DFT results

In the lab, unstrained InCl (P213) shows a volume of 29.56 Å³/atom (diffraction). PET-OMAD-S (machine-learned potential) predicts that InCl (indium(I) chloride) (Cmcm) (under uniaxial strain of +2.4% in the [010] direction) has a cell volume per atom of 28.0 Å³ per atom.
r²SCAN predicts that Sn2Pb3S5 (C2/m) (remark: doubtful: the gap is so narrow that the bands may be crossed or inverted) has a computed direct gap E_g,dir of 0.120 eV.
SevenNet-l3i5 (machine-learned potential) gives cubic perovskite NbSrO3 an isotropic aggregate V_P of 6.878 km s⁻¹, a polycrystalline shear wave velocity of 3.545 km s⁻¹ and a θ_D^el of 494.0 K.
LDA gives CoAl2 (Cmmm) a lattice parameter along the a axis of 4.114 angstrom, a cell parameter along the b axis of 12.21 angstrom, a c of 2.922 angstrom, a density of 5.107 g/cc, a nearest-neighbor distance averaged over all atoms of 2.450 angstrom and a shortest bond length from Co to its first coordination sphere of 2.432 angstrom.
GGA-PBE predicts that Ti2ZrPb3O9 (Pm) (remark: doubtful) has a directional harmonic mean hole mass ⟨1/m_h*⟩⁻¹ of 0.563 mₑ.
GGA-PBEsol predicts that In2GaAlO6 (P-6m2) has a cell volume per atom of 11.2 Å³ per atom.
PET-OMAD-S (machine-learned potential) predicts that PdNiSi2 (P21/m) (+0.5% biaxial strain in the (001) plane) has an E_strained − E_unstrained of 0.462 meV per atom and a direction-averaged in-plane stress σ_ip (positive for tension) of 1.129 GPa.
GGA-PBEsol predicts that WMo5 (P2/m) (-1.5% uniaxial strain along [100]) has a D(E) averaged from about 0.2 eV below to about 0.2 eV above E_F of 0.591 states/eV per atom and a stress along the uniaxial loading direction (positive for tension) of -4.643 GPa.
GGA-PBE gives Al2SbCl (P-6m2) a computed band gap E_g of 0.00 eV.
PBE+D3(BJ) predicts that HfSeTe (P3m1) has a ΔE_f of -1.07 eV per atom.
GGA-PBEsol gives Ruddlesden-Popper Sr2SnO4 (I4/mmm) (-2.4% biaxial strain in the (100) plane) (remark: without LO-TO splitting) a top zone-centre optical mode of 796 cm⁻¹.
GGA-PBE predicts that tetragonal perovskite sodium tantalate (remark: doubtful; without LO-TO splitting) has a top zone-centre optical mode of 894 cm⁻¹.
In the lab, TiSi2 (Fddd) shows a = 4.8, b = 8.268, c = 8.552 Å (diffraction, on the paper's own axes). In the lab, TiSi2 (orthorhombic, Fddd) at ambient pressure shows a density of 4150 kg/m³. GGA-PBEsol predicts that C54 TiSi2 (Fddd) (at 3 GPa) has a lattice parameter along the a axis of 4.731 angstrom, a cell parameter along the b axis of 8.121 angstrom, a c of 8.454 angstrom, a density of 4.255 g/cc, a nearest-neighbor distance averaged over all atoms of 2.509 angstrom and a shortest bond length from Si to its first coordination sphere of 2.503 angstrom.
GFN1-xTB (tight binding) predicts that InGaN2 (P3m1) (P3m1 order with 38% unlike pairs) has a relative energy vs. the P3m1 ordering with 25% heteroatomic pairs of -2.305 meV per atom.
LDA gives P4Te3 (R-3m) a ΔE_f of 0.16 eV per atom.
MACE-MPA-0 (machine-learned potential) predicts that NbTiCSi (R3m) has a lowest zone-center optical phonon frequency (negative if imaginary) of 165.8 cm⁻¹.